Crystal, lab value, Theory, Calculated band gap [eV]
2H-molybdenum ditelluride, "band gap 0.96 eV (2H (alpha), 77 K, scanning tunneling spectroscopy)", GW (G₀W₀@PBEsol), 0.9